Computed values

crystal; symmetry; system; theory; remark; result; lab value
K3NaCrCl6; R-3m; pressurized to 2 GPa; DFT-HSE06; -; magnetization M 0.4 μ_B/atom; -
TaSiC2; R3m; -; DFT (LDA); -; "density of states within about 0.2 eV of the Fermi energy 0.392 states/eV per atom; average Fermi velocity 3.698 10⁵ m/s"; -
ordered W0.25Mo0.75S2; Imm2; -; DFT (LDA); doubtful: it includes the strain energy of another functional's geometry; formation enthalpy -1.1 eV atom⁻¹; -
VNbO4; Cmmm; -0.8% biaxial strain in the (001) plane; PET-OMat-S (machine-learned potential); -; "strain energy Es 1.342 meV per atom; average in-plane normal stress (+ tensile, − compressive) -2.304 GPa"; -
PtPdSe2S2; -; sheet, +1.5% uniaxial strain along the shortest lattice vector, other dimensions fixed; HSE06@PBE; doubtful; electron affinity χ 4.3 eV; -
ordered W0.5Mo0.5S0.5Te1.5; P3m1; +1% uniaxial strain parallel to [1-100]; rVV10; -; volume per atom 24 Å³/atom; -
Ta3Ga; Cmmm; on the lattice of V3Ga; DFT-PBEsol; -; calculated VBM–CBM gap 0.0 eV; -
Ca4P2O; I4/mmm; +1.5% biaxial strain in the (110) plane; GLLB-SC; -; hole effective mass (harmonic mean over directions) 0.526 m_e; -
hcp Ag; P63/mmc; started as hcp; EAM (force field); -; bulk modulus B0 105 GPa; Ag (phase not stated): bulk modulus 103.6 GPa (293 K, cubic, from single-crystal elastic constants)
FeGa2Te4; P-42m; under biaxial strain of -1% in the (001) plane; DFT (LDA); -; "density of states within about 0.4 eV of the Fermi energy 0.477 states/eV per atom; largest local magnetic moment (spin contribution) 2.931 Bohr magnetons"; -
MgCuO2; P-6m2; -; DFT-PBE; without LO-TO splitting; maximum zone-center phonon frequency (no LO-TO splitting) 515 1/cm; -
Zr2TaC; P63/mmc; -; DFT (LDA); -; density of states within about 0.2 eV of the Fermi energy 0.914 states/eV per atom; -
GaAl2P3; Cm; -; DFT-PBE; -; formation enthalpy -0.6 eV atom⁻¹; -
cubic lead hafnate; -; -; DFT-PBE; -; volume per atom 14 Å³/atom; PbHfO3 (Pbam): volume 13.97 Å³/atom (diffraction)
LiFeC2O6; R32; +1.5% [0001] uniaxial strain, lateral dimensions fixed; DFT-PBE; -; "largest local magnetic moment (spin contribution) 4.023 Bohr magnetons; strain energy Es 0.497 meV per atom; uniaxial tensile stress (negative in compression) 1.609 GPa"; -
α-gallium oxide; -; -; DFT-PBE; -; "stiffness matrix element C33 323.5 GPa; stiffness matrix element C44 70.91 GPa"; -
Li2H2AsCl; Pm; fixed Li2H2PCl cell; DFT-PBE; -; calculated VBM–CBM gap 0.0 eV; -
LiHgCl3; Pm-3m; -; DFT-r2SCAN; -; "crystal density 3.604 g/cm³; average nearest-neighbor distance 2.842 Å; lattice parameter a 5.249 Å; Li-site bond length averaged over the 12 nearest neighbours 3.712 Å"; -
CdVO3; Cmcm; starting from the Cmcm structure; LDA+U; -; largest local magnetic moment (spin contribution) 0.708 Bohr magnetons; -
ordered In0.5Ga0.5AlO3; R3; under biaxial strain of -1.6% in the (0001) plane; DFT-PBE; -; volume per atom 10 Å³/atom; -
FeVO4; Cmmm; -; TPSS; doubtful: it includes the strain energy of another functional's geometry; formation enthalpy -1.8 eV atom⁻¹; FeVO4 (P-1): formation enthalpy -277.72 kcal/mol (298 K)
Pt2AgZn; Pmmm; -; DFT (LDA); -; "density of states within about 0.2 eV of the Fermi energy 0.344 states/eV per atom; average Fermi velocity 7.971 10⁵ m/s"; -
ZrO2; Pca21; +1.2% uniaxial strain along [100]; DFT-PBEsol; -; "strain energy Es 1.472 meV per atom; uniaxial tensile stress (negative in compression) 3.481 GPa"; -
ordered Ge0.875Si0.125; P3m1; under biaxial strain of +3% in the (0001) plane; GFN1-xTB (tight binding); -; volume per atom 25 Å³/atom; -
AuInO3; C2/c; -; DFT-PBE; -; volume per atom 14 Å³/atom; -
AlB7N7P; Imm2; -; PBE+D3(BJ); -; volume per atom 10 Å³/atom; -
ordered AlP0.5As0.5; P3m1; -; SevenNet-l3i5 (machine-learned potential); -; volume per atom 22 Å³/atom; -
InGaAlN3; P3m1; -; PET-OMat-S (machine-learned potential); -; bulk modulus B0 153 GPa; -
CoAgAl; F-43m; -; DFT-PBEsol; not the ground state; volume per atom 16 Å³/atom; -
Hg6Si2O7; -; sheet, uniaxial ε = -2.4% along the shortest lattice translation; PET-MAD-S 1.6 (machine-learned potential); -; "strain energy Es 1.029 meV per atom; σ2D (uniaxial, tensile positive) -0.389 N/m"; -
CsSbP2; Fd-3m; -; SevenNet-l3i5 (machine-learned potential); -; bulk modulus B0 134 GPa; -
Ge3Si; C2/m; -0.8% biaxial strain in the (100) plane; DFT-PBEsol; without LO-TO splitting; maximum zone-center phonon frequency (no LO-TO splitting) 460 1/cm; -